Calculated properties

Within PET-OMat-S+D3(BJ) (machine-learned potential), Hf3Br2Cl4 in P3m1 (-1.5% biaxial strain in the (0001) plane) is found to have an average volume per atom of 22 A^3/atom.

Within OFR2, ScBiSn2Se2S3 in Cm (+1.2% biaxial strain in the (001) plane) is found to have an electron band mass of 0.23 m₀.

NbWTi2O8 in C222 was studied in DFT (PBEsol), where its average volume per atom equals 11 A^3/atom.

intermetallic Nb4Li3 in P6/mmm was studied in DFT (PBEsol), where its softest optical mode frequency at q = 0 (negative if unstable) equals -119.3 cm⁻¹.

the niobium gallium fluoride NbGaF3 in Pm-3m was studied in PET-MAD-S 1.6 (machine-learned potential), where its average volume per atom equals 15 A^3/atom.

Within DFT (PBEsol), intermetallic FePt3 in I4/mmm (+1.5% biaxial strain in the (001) plane) is found to have a theoretical band gap of 0.0 eV.

Within HSE03, intermetallic Mn5Al6 in Immm is found to have an electronic density of states near the Fermi level (within about 0.4 eV) of 0.357 states/eV per atom, a spin polarisation near the Fermi level of -29.16 % and a maximum local spin moment of 3.475 Bohr magnetons.

Cs2SiH6 in Fm-3m (-2% uniaxial strain along [001]) was studied in DFT-LDA, where its average volume per atom equals 15 A^3/atom.

Cu3As (tricopper arsenide) in Pm-3n was studied in HSE06 hybrid DFT, where its theoretical band gap equals 0.0 eV.

Within PET-MAD-S 1.6+D3(BJ) (machine-learned potential), CIN in P4/nmm is found to have an elastic stiffness constant C11 of 6.06 GPa, an elastic stiffness constant C12 of 8.60 GPa, an elastic stiffness constant C13 of 5.07 GPa, an elastic stiffness constant C33 of 86.18 GPa and an elastic stiffness constant C44 of 5.08 GPa.

Within DFT (PBEsol), AgCu2AsS4 in Pmn21 is found to have a formation enthalpy of -0.2 eV atom⁻¹.

ordered FeS0.25Te0.75 in P4mm (+4.5% biaxial strain in the (001) plane) was studied in rev-vdW-DF2, where its net magnetization equals 0.5 μB per atom.

Lu3PbC in Pm-3m was studied in r2SCAN meta-GGA, where its average volume per atom equals 22 A^3/atom.

the sodium barium tantalum oxide NaBa4Ta3O12 in Im-3m was studied in vdW-DF2 (remark: doubtful: it includes the strain energy of another functional's geometry), where its formation enthalpy equals -3.3 eV atom⁻¹.

ZrSnS2Se2 in C2/m was studied in MS-PBEl (remark: doubtful: the gap is so narrow that the bands may be crossed or inverted), where its theoretical min. direct gap equals 0.649 eV.

Mg3HgAu2 in P4/mmm was studied in PET-OMat-S (machine-learned potential), where its elastic stiffness constant C44 equals 35.20 GPa, its isotropic Poisson ratio (VRH) equals 0.347, its longitudinal acoustic velocity (polycrystalline average) equals 2.992 km/s, its transverse wave speed c_T in a polycrystalline solid equals 1.450 km/s and its Debye characteristic temperature from elastic data equals 181.4 K.

K2TeI6 in R-3 was studied in HSE06+D3, where its average volume per atom equals 43 A^3/atom.

intermetallic CoNi2Ga in P4/mmm (-2% biaxial strain in the (001) plane) was studied in LDA (VWN), where its electronic density of states near the Fermi level (within about 0.2 eV) equals 1.176 states/eV per atom, its ⟨v_F⟩ equals 2.008 10⁵ m/s, its spin polarisation near the Fermi level equals -61.20 % and its maximum local spin moment equals 1.147 Bohr magnetons.

Cd2Au3AsO6 in C2/m was studied in r2SCAN meta-GGA, where its average volume per atom equals 14 A^3/atom.

CuNpPO in P4/nmm was studied in DFT (PBEsol), where its electronic density of states near the Fermi level (within about 0.2 eV) equals 1.355 states/eV per atom, its spin polarisation near the Fermi level equals 95.57 % and its maximum local spin moment equals 3.191 Bohr magnetons.

Within r2SCAN meta-GGA, monoclinic niobium ditelluride in C2/m is found to have an electronic density of states near the Fermi level (within about 0.2 eV) of 0.413 states/eV per atom.

Within DFT-LDA, Ti2Pt3S3Se7 in P3m1 (+5.4% shear strain between [11-20] and [1-100]) is found to have an electronic density of states near the Fermi level (within about 0.4 eV) of 0.294 states/eV per atom.

Within MS2, Ba2AlTaO6 (barium aluminum tantalate) in Fm-3m (remark: doubtful) is found to have a hole effective mass (harmonic mean over directions) of 1.206 m₀.

As measured, MoO3 (orthorhombic alpha-MoO3, Pnma) has a smallest direct gap of 3.2 eV (nanostructure, diffuse reflectance spectroscopy). epsilon-molybdenum trioxide (+1.5% shear strain between [100] and [010]) was studied in DFT-LDA, where its theoretical min. direct gap equals 2.727 eV.

Within r2SCAN meta-GGA, the tungsten indium oxide WInO4 in P-3m1 (-3% biaxial strain in the (10-10) plane) is found to have a strain energy E_s of 7.396 meV per atom and an average in-plane normal stress (+ tensile, − compressive) of -1.948 GPa.

Within r2SCAN meta-GGA, intermetallic TiNbCo5Ni in Pmm2 (on the lattice of TiNbCo5Al) (remark: doubtful: the cells may be in different spin or electronic states, so their differences needn't come from the stated change) is found to have an electronic density of states near the Fermi level (within about 0.2 eV) of 0.449 states/eV per atom.

Within DFT-LDA, Y2CBrCl in P1 (remark: doubtful: it includes the strain energy of another functional's geometry) is found to have a formation enthalpy of -1.7 eV atom⁻¹.

Within SCAN+rVV10, intermetallic YZrPt2 in P4/mmm is found to have a formation enthalpy of -1.3 eV atom⁻¹.

Within DFT (PBEsol), Ca2Zn5Al2 in P4/mmm (on the lattice of Ca2Ag5Al2) is found to have a theoretical band gap of 0.0 eV.

Within mBEEF, K2AsGeH in P21/m is found to have a theoretical band gap of 0.9 eV.

AlInPSb in P-4m2 was studied in DFT (PBEsol), where its electron band mass equals 0.09 m₀.

intermetallic CoNi4 in I4/m was studied in HSE06 hybrid DFT, where its electronic density of states near the Fermi level (within about 0.2 eV) equals 0.282 states/eV per atom, its spin polarisation near the Fermi level equals -32.29 % and its maximum local spin moment equals 2.131 Bohr magnetons.